Computed values

magnesium indium oxide (MgIn<sub>2</sub>O<sub>4</sub>) in R3m, No. 160; DFT-r2SCAN; volume 12.7 A^3/atom
ordered Hf<sub>0.5</sub>Ti<sub>1.5</sub>Zn in P4mm, No. 99; PET-OMat-S (machine-learned potential); volume 17.2 A^3/atom
Sn<sub>4</sub>Ge<sub>7</sub>Si in P3m1, No. 156, (0001) in-plane biaxial strain of -3%; DFT-PBEsol; volume 25.1 A^3/atom
magnesium metatitanate (MgTiO<sub>3</sub>) in R32, No. 155; PET-OMAD-S (machine-learned potential); volume 10.7 A^3/atom; vs measured: MgTiO3 (R-3): volume 10.26 Å³/atom (diffraction)
Ga<sub>3</sub>PdSr<sub>2</sub> in P-6m2, No. 187; MS-PBEl; volume 25.8 A^3/atom
Pb<sub>2</sub>Fe in I4/mcm, No. 140; DFT-PBEsol; volume 21.3 A^3/atom
Al<sub>2</sub>RhPtIr<sub>2</sub> in P4mm, No. 99; DFT (LDA); volume 13.6 A^3/atom
full-Heusler AlRu<sub>2</sub>Ta; DFT (LDA); volume 14.0 A^3/atom
Ba<sub>2</sub>Sb<sub>2</sub>O<sub>7</sub> in Imma, No. 74; DFT-HSE06; volume 14.7 A^3/atom
Bi<sub>2</sub>AsP<sub>5</sub>S<sub>12</sub> in Pm, No. 6; rVV10; volume 22.8 A^3/atom
CuAg in Pmma, No. 51; DFT-PBEsol; volume 14.1 A^3/atom
AlV<sub>3</sub>Nb<sub>2</sub> in R-3m, No. 166, (11-20) in-plane biaxial strain of +2.4%; DFT-HSE06; volume 15.3 A^3/atom
SnNa<sub>2</sub>GeCl<sub>6</sub> in R3, No. 146; HISS; volume 31.1 A^3/atom
AgTiF<sub>6</sub> in P-1, No. 2, (001) in-plane biaxial strain of +0.5%; HISS; volume 16.1 A^3/atom; vs measured: unstrained AgTiF6 (P-1): volume 14.10 Å³/atom (diffraction)
Al<sub>3</sub>P<sub>2</sub>As in P3m1, No. 156, -0.75% axial strain in the [1-100] direction; DFT-r2SCAN; volume 21.2 A^3/atom
TeSe2 in C2; r²SCAN+D3(BJ); volume 28.9 A^3/atom
LuScAs2O8 in I-4; DFT-r2SCAN; volume 10.8 A^3/atom
ScKSeTe in R3m, No. 160; DFT-r2SCAN; volume 29.2 A^3/atom
Cu<sub>2</sub>PtSc in P4/mmm, No. 123, P = 10 GPa; DFT-r2SCAN; volume 13.8 A^3/atom
PdFe<sub>4</sub>Nb in F-43m, No. 216; MACE-MPA-0 (machine-learned potential); volume 13.2 A^3/atom
CaLi<sub>2</sub>I<sub>4</sub> in Cmmm, No. 65; PET-OMAD-S+D3(BJ) (machine-learned potential); volume 28.9 A^3/atom
AlBN<sub>2</sub> in Cm, No. 8, (001) in-plane biaxial strain of -1.5%; rev-vdW-DF2; volume 8.8 A^3/atom
In2AlGaP2Sb2 in Cm, -0.8% biaxial strain in the (010) plane; DFT-r2SCAN; volume 26.9 A^3/atom
zinc-blende strontia; vdW-DF2; volume 23.2 A^3/atom; vs measured: SrO (Fm-3m): volume 17.01 Å³/atom (diffraction)
MoNi2Al in P4/mmm; r²SCAN+SOC; volume 12.3 A^3/atom
V<sub>2</sub>Ba<sub>2</sub>Se<sub>2</sub>OF<sub>2</sub> in I4/mmm, No. 139, +1.5% axial strain in the [100] direction; SevenNet-0 (machine-learned potential) (remark: not the ground state); volume 20.7 A^3/atom
Ti6ZrMoC4 in R3m; HSE03+SOC; volume 13.4 A^3/atom
BaCu in P63/mmc; DFT-r2SCAN; volume 35.7 A^3/atom
ZnNiLa<sub>2</sub> in Amm2, No. 38, P = 3 GPa; DFT-HSE06; volume 24.5 A^3/atom
SnCdCa in P6<sub>3</sub>mc, No. 186; WC; volume 25.4 A^3/atom
CuV2O6 in P-1, -1% uniaxial strain along [001]; DFT-r2SCAN; volume 12.2 A^3/atom
CuPdLa<sub>2</sub>Ge<sub>2</sub> in P-6m2, No. 187; DFT-r2SCAN; volume 22.7 A^3/atom